Computed values

Ga3AlSe3S [P3m1] (-1.5% biaxial strain in the (0001) plane) was studied in HSE06+D3, where its average volume per atom equals 23.8 Å³ per atom.

Sn3PbTe4 [Pm-3m] (at 1.5 gigapascals) was studied in MS1, where its average volume per atom equals 31.1 Å³ per atom.

V2Pt3 [Immm] (+3% equibiaxial strain in (100)) was studied in MACE-MPA-0 (machine-learned potential), where its average volume per atom equals 15.2 Å³ per atom.

Mg3CdZn2Te6 [Cm] was studied in PET-MAD-S 1.6 (machine-learned potential), where its average volume per atom equals 32.1 Å³ per atom.

HfSnO4 [C2/m] was studied in DFT-PBEsol, where its average volume per atom equals 14.3 Å³ per atom.

RhNi3Cu3Al [R3m] was studied in MACE-MPA-0 (machine-learned potential), where its average volume per atom equals 12.1 Å³ per atom.

Within MACE-MPA-0 (machine-learned potential), ScAl3N4 [R3m] (-1.5% equibiaxial strain in (11-20)) is found to have an average volume per atom of 11.4 Å³ per atom.

Within PET-OMAD-S (machine-learned potential), AgInS2 [Pmn21] is found to have an average volume per atom of 24.2 Å³ per atom. Measurements on AgInS2 (R-3m) find a volume of 19.76 Å³/atom (diffraction).

Within DFT-r2SCAN, Au6Cu2Zn [Fmmm] is found to have an average volume per atom of 15.8 Å³ per atom.

Within r2SCAN+D3(BJ), 1T-TiSe2 [P-3m1] (at 0.5 gigapascals) is found to have an average volume per atom of 21.5 Å³ per atom. As measured, TiSe2 (P-3m1) at ambient pressure has a volume of 21.60 Å³/atom (diffraction).

Within DFT-r2SCAN, Hf3NbAl12 [Im-3m] is found to have an average volume per atom of 16.4 Å³ per atom.

CsRbZn2Bi2 [P4mm] was studied in PET-MAD-S 1.6 (machine-learned potential), where its average volume per atom equals 34.9 Å³ per atom.